Computed values

Calculations on a (001) slab of testibiopalladite (PdSbTe) (t_film = 6.6 Å) with r²SCAN yield an IP of 4.8 eV.
With PBE+D3(BJ), we obtain for tetragonal Mg3ZnO4(110) surface [P4/mmm, #123] (t_film = 8.5 Å) an IP of 4.8 eV.
Calculations on hexagonal AgRhO2(10-10) surface [P63/mmc, #194] (t_film = 5.3 Å) with PW91 yield an IP of 4.7 eV.
With revTPSS, we obtain for wurtzite aluminum monophosphide(10-10) surface [P63mc, #186] (t_film = 10.0 Å) an IP of 5.7 eV.
With HSE06@PBE, we obtain for a sheet of monoclinic W2SSe2Te [Cm, #8] (N = 2 layers) (remark: doubtful) an IP of 4.2 eV.
With PW91, we obtain for a (11-20) film of GaAlN2 (slab thickness of about 8 Å) an IP of 5.7 eV.
Calculations on the (100) surface of SiGe [Pmma] (15.8 Å film, hydrogen-capped) with revPBE yield an IP of 4.4 eV.
With GGA-PBEsol, we obtain for ε-lutetium sesquisulfide(0001) surface (t_film = 12.0 Å) an IP of 7.1 eV.
Calculations on the (110) surface of cubic KBH4 [F-43m] (11.9 Å film) with r²SCAN yield an IP of 6.8 eV.
With HSE06@PBE, we obtain for NaCl-type lithium bromide(001) surface (t_film = 16.5 Å) an IP of 7.4 eV.
With DFT-LDA, we obtain for the (11-20) surface of ZnGeN2 [R3m] (4.8 Å film) an IP of 5.8 eV.
Calculations on zinc telluride(110) surface (t_film = 17.5 Å) with HSE06@PBE yield an IP of 5.6 eV. Experiment gives it an ionisation energy of 5.75 eV ((110) face).